Q: What does GW (G₀W₀@PBEsol) give for K2TaBiO6 (Fm-3m)?
A: The calculated minimum direct band gap is 1.909 eV.

Q: What does PBE give for fluorite-type CoSi2 (Fm-3m) (+1.5% biaxial strain in the (001) plane)?
A: The volume is 13 A^3/atom.
When unstrained CoSi2 (Fm-3m) is measured, the volume is 12.87 Å³/atom (diffraction).

Q: What does r²SCAN give for CoNiSnSi (P4mm) (-0.5% biaxial strain in the (001) plane) (remark: doubtful)?
A: The density of states N(E) averaged over approximately EF ± 0.2 eV is 0.519 states/eV per atom.

Q: What does PBE give for Pb2HfGeN4 (Cm)?
A: The directionally averaged hole effective mass (harmonic mean) is 0.856 m_0.